With GGA-PBEsol, we obtain for BeCd3Se4 (space group I-42m) (in the BeZn3Se4 lattice) (remark: without LO-TO splitting) a highest-frequency Γ mode without LO–TO splitting of 613 cm⁻¹.
Calculations on CaLi2AlS4 (space group I-42m) with v2-sregTM yield a D(E) averaged from about 0.2 eV below to about 0.2 eV above E_F of 0.838 states/eV per atom.
When unstrained In2O3 (Ia-3) is measured, the optical gap is 3.7 eV. Calculations on In2O3 (space group Pbcn) (ε_biax = +3% in the (010) plane, all other strains zero) with HSE yield a calculated smallest valence-to-conduction band gap at the same k-point of 2.167 eV, an energy relative to the unstrained structure of 26.48 meV per atom and an average in-plane stress (tensile positive) of 10.69 GPa.
With HISS+SOC, we obtain for KAuBr2 (space group P63/mmc) (remark: without LO-TO splitting) a highest-frequency Γ mode without LO–TO splitting of 259 cm⁻¹.
With r²SCAN, we obtain for Ti3Au (space group P4/mmm) (+1% isotropic strain within the (001) plane) a minimum optical phonon frequency ω_min at the Γ point (imaginary modes negative) of 101.7 cm⁻¹.
With vdW-DF3-opt1, we obtain for AlSiCN (space group P3m1) (-3% isotropic strain within the (11-20) plane) a calculated smallest valence-to-conduction band gap at the same k-point of 4.287 eV.
With HSE, we obtain for ScZrRuIr (space group F-43m) (remark: doubtful) an average Fermi velocity of 4.342 10⁵ m/s.
With HSE, we obtain for Ni2AuGa (space group P4/mmm) a minimum optical phonon frequency ω_min at the Γ point (imaginary modes negative) of 93.73 cm⁻¹.
Calculations on ZnSnAsSb (space group Cc) with HSE yield a CBM effective mass of 0.03 m_0.
Calculations on In3AlSbAs3 (space group Pmm2) (in the In3AlSbP3 lattice) with HSE yield a minimum optical phonon frequency ω_min at the Γ point (imaginary modes negative) of 46.74 cm⁻¹.
Calculations on Ta4Zr3TiSi4 (space group C2/m) with r²SCAN yield a mass density of 9.389 g/cm3, a mean NN distance of 2.611 Å, a cell length a of 5.296 Å, a b of 14.63 Å, a c of 5.289 Å and an angle β between the conventional lattice vectors a and c of 91.87 degrees.
In experiments on RbH (Fm-3m), the optical gap is 4.91 eV (at an unstated temperature, by optical transmission). Calculations on RbH (space group P63/mmc) with RS-DDH yield a calculated band gap of 5.29 eV.